Q: What does r²SCAN give for Sc2O2Se in Immm?
A: The average volume per atom is 17 Å³/atom.

Task: estimate the MACE-MPA-0 (machine-learned potential) result for monoclinic YNi₇Al₄ in No. 6.
Answer: average volume per atom 13 Å³/atom

Task: estimate the r²SCAN result for tetragonal Sc₃HfAg₄ in No. 123.
Answer: electronic density of states near the Fermi level (within about 0.4 eV) 0.935 states/eV per atom

Q: What does PET-OMat-S (machine-learned potential) give for tetragonal HfZr₄Hg in No. 123?
A: The incompressibility is 90 GPa.

Q: What does r²SCAN give for orthorhombic Co₂PtCu in No. 47?
A: The total magnetic moment per atom is 1.1 μB per atom.

Q: What does SevenNet-0 (machine-learned potential) give for In5N2Sb3 in Immm (remark: without LO-TO splitting)?
A: The highest Γ-point phonon frequency is 432 cm⁻¹.

Task: estimate the HSE06 result for monoclinic CaWO₄ (calcium tungstate) in No. 13.
Answer: average volume per atom 13 Å³/atom
Experimentally, CaWO4 (I41/a) has a volume of 13.04 Å³/atom (298 K, diffraction).

Q: What does HSE06 give for orthorhombic Ca₂MgRh₂ in No. 71?
A: The computed bandgap is 0.0 eV.

Task: estimate the HSE06 result for Co4Pd3Ni2 in C2/m (remark: doubtful: it includes the strain energy of another functional's geometry).
Answer: enthalpy of formation -0.1 eV atom⁻¹

Task: estimate the v2-sregTM result for Ti2CoAu in P4/mmm.
Answer: electronic density of states near the Fermi level (within about 0.2 eV) 1.139 states/eV per atom, mean magnitude of the group velocity on the Fermi surface 2.750 10⁵ m/s, spin polarization P close to the Fermi level 25.10 % and maximum site-projected spin moment 1.164 Bohr magnetons

Q: What does r²SCAN give for monoclinic Ag₂ScAlS₂Te₂ in No. 5 (in the unit cell of Ag₂AlGaS₂Te₂)?
A: The computed bandgap is 1.4 eV.

Task: estimate the optB88-vdW result for cubic FeIrCuZn in No. 216 (remark: doubtful: the average over energy may be far from the value at the Fermi level itself, and can even change the other way).
Answer: electronic density of states near the Fermi level (within about 0.2 eV) 0.732 states/eV per atom